{"formula": "Al5PAs4", "sg": "Imm2", "xc": "PBEsol", "minimum optical phonon frequency ω_min at the Γ point (imaginary modes negative) [1/cm]": 74.31}
{"formula": "beta-MoB2", "sg": "R-3m", "case": "(11-20) surface, 4.5 Å film", "xc": "PBEsol", "work function [eV]": 4.97}
{"formula": "SrBi2O6(11-20) surface", "sg": "P-31m, no. 162", "case": "film thickness 8.4 Å", "xc": "r2SCAN", "VBM depth below vacuum [eV]": 7.22}
{"formula": "antimony trisulfide", "sg": "C2/m, no. 12", "case": "nanosheet, 1-layer slab", "xc": "revPBE+D3(BJ)", "VBM depth below vacuum [eV]": 6.23}
{"formula": "In8AsP3Sb4", "sg": "P3m1, no. 156", "xc": "PBE+D3(BJ)", "remark": "doubtful: it includes the strain energy of another functional's geometry", "excess enthalpy over a mechanical mixture of P3m1 In2PSb and P3m1 In2AsSb [meV per atom]": -0.029}
{"formula": "AlB5As6", "sg": "Pm, no. 6", "case": "neutral As vacancy (site 4 of 6), 24 atoms/cell", "xc": "PBE", "remark": "doubtful: the moment doesn't fit the electron count, so bands are partly filled on this k-mesh", "cell spin magnetic moment [μ_B]": 0.536, "maximum local spin moment [μ_B]": 0.036}
{"formula": "GaAl2As2P", "sg": "P3m1, no. 156", "xc": "r2SCAN", "ΔE_f [eV atom⁻¹]": -0.60}
{"formula": "SnPt2S2Se4", "sg": "C2, no. 5", "xc": "rev-vdW-DF2", "ΔE_f [eV atom⁻¹]": -0.42}
{"formula": "Si9C(100) surface", "sg": "Imm2, no. 44", "case": "film thickness 7.3 Å", "xc": "MACE-MPA-0 (machine-learned potential)", "surface energy [J/m^2]": 1.12}
{"formula": "Ti2VW3N6", "sg": "Imm2", "xc": "PBE", "ΔE_f [eV atom⁻¹]": -0.96}
{"formula": "Sn4Ge8Se3STe8", "sg": "P3m1, no. 156", "xc": "PBE", "mean atomic volume [Å³/atom]": 28.2}
{"formula": "β-Mn2V2O7", "sg": "C2/m", "case": "(110) surface, 15.3 Å film", "xc": "PBE+U", "maximum local spin moment [μ_B]": 4.627}
{"formula": "trititanium pentoxide", "case": "(001)-oriented film, t ≈ 10 Å, outermost Ti atoms replaced with V", "xc": "r2SCAN", "electronic density of states near the Fermi level (within about 0.2 eV) [states/eV per atom]": 0.396, "spin polarisation in the vicinity of the Fermi level [%]": 99.79, "maximum local spin moment [μ_B]": 1.444}
{"formula": "InAlPSb", "sg": "R3m, no. 160", "xc": "PBE", "mean atomic volume [Å³/atom]": 28.0}
{"formula": "HgLiTe", "sg": "Pnma, no. 62", "xc": "PBEsol", "electronic density of states near the Fermi level (within about 0.4 eV) [states/eV per atom]": 0.288}
{"formula": "MoPI", "sg": "P6_3mc, no. 186", "case": "nanosheet, 4L", "xc": "r²SCAN+rVV10", "average nearest-neighbor distance [Å]": 2.560, "geometric thickness (center to center of the outermost atoms) [Å]": 22.52, "average spacing between adjacent layers [Å]": 6.352}
{"formula": "TaWS2Se2", "sg": "P3m1, no. 156", "case": "substitutional Br on the Se site (next to 3 W), substitution level 1/8", "xc": "r²SCAN+rVV10", "cell parameter a [Å]": 3.314, "lattice parameter c [Å]": 12.52, "avg. dopant–NN distance (3 neighbors) [Å]": 2.613, "volume change per atom [%]": -1.311}
{"formula": "AgAuTe(100) surface", "sg": "Cmcm, no. 63", "case": "film thickness 6.6 Å", "xc": "PBEsol", "average nearest-neighbor distance [Å]": 2.667, "z_max − z_min of the slab's atomic positions [Å]": 5.360, "min. internuclear distance [Å]": 2.613}
{"formula": "A-type cerium(III) oxide(0001) surface", "case": "film thickness 5.9 Å", "xc": "revPBE", "work function [eV]": 2.43, "observed": "Ce2O3 (phase not stated): work function = 3.21 eV (1700 K, effective work function, thermionic emission)"}
{"formula": "W2SSe3", "sg": "P3m1", "case": "neutral S vacancy, 24-atom cell", "xc": "PBE+D3(BJ)", "mean radial displacement of the defect's first coordination shell (positive outward) [Å]": -0.046, "largest displacement magnitude among host-lattice atoms [Å]": 0.053}
{"formula": "PdSeS(010) surface", "sg": "P2_1/c, no. 14", "case": "film thickness 5.7 Å", "xc": "HSE06", "calculated energy band gap [eV]": 1.32, "observed": "bulk PdSeS (alloy, Pbca): band gap = 0.65 eV"}
{"formula": "δ-AuSn", "sg": "P63/mmc", "case": "(11-20) surface, 4.3 Å film", "xc": "LDA (VWN)", "electronic density of states near the Fermi level (within about 0.4 eV) [states/eV per atom]": 0.432}
{"formula": "NbWMo(100) surface", "sg": "Fmm2, no. 42", "case": "film thickness 7.9 Å", "xc": "MACE-MPA-0 (machine-learned potential)", "surface energy [J/m^2]": 3.18}
{"formula": "Mg2CdZnS4(11-20) surface", "sg": "R-3m, no. 166", "case": "film thickness 9.2 Å", "xc": "PBEsol", "VBM depth below vacuum [eV]": 5.08}
{"formula": "orthorhombic molybdenum monoboride(001) surface", "case": "film thickness 6.1 Å", "xc": "r2SCAN", "remark": "doubtful: it includes the strain energy of another functional's geometry", "surface energy [J/m^2]": 3.55}
{"formula": "WMo", "sg": "Cmmm", "case": "(010) surface, 11.2 Å film", "xc": "PBE", "surface energy [J/m^2]": 3.03}
{"formula": "YScTa2O8", "sg": "P1", "xc": "PBEsol", "remark": "doubtful", "harmonic mean of the directional hole effective masses [m_0]": 3.663}
{"formula": "WMoSe3Te", "sg": "P3m1", "case": "neutral W vacancy (next to 6 Se), 36-atom cell", "xc": "PBE+D3(BJ)", "mean radial displacement of the defect's first coordination shell (positive outward) [Å]": 0.006, "largest displacement magnitude among host-lattice atoms [Å]": 0.064}
{"formula": "Sn2SSe", "sg": "Pmn21", "case": "(100) surface, 4.1 Å film", "xc": "MACE-MPA-0 (machine-learned potential)", "surface energy [J/m^2]": 0.21}
{"formula": "Mo4S3Se2Te3", "sg": "P3m1, no. 156", "case": "substitutional Fe on the Mo site (site 2 of 4), substitution level 1/12", "xc": "PBE+D3(BJ)", "remark": "doubtful: the moment doesn't fit the electron count, so bands are partly filled on this k-mesh", "calculated HOMO-LUMO energy gap ΔE_HL [eV]": 0.000}
{"formula": "ordered Sc0.5In0.5N(110) surface", "sg": "P4/mmm, no. 123", "case": "film thickness 6.9 Å", "xc": "PBE", "average nearest-neighbor distance [Å]": 2.246, "z_max − z_min of the slab's atomic positions [Å]": 4.676, "min. internuclear distance [Å]": 2.185}
{"formula": "pyrite-type palladium diselenide", "case": "substitutional Sb on the Se site, substitution level 1/16", "xc": "SevenNet-l3i5 (machine-learned potential)", "substitution energy [eV]": -0.33}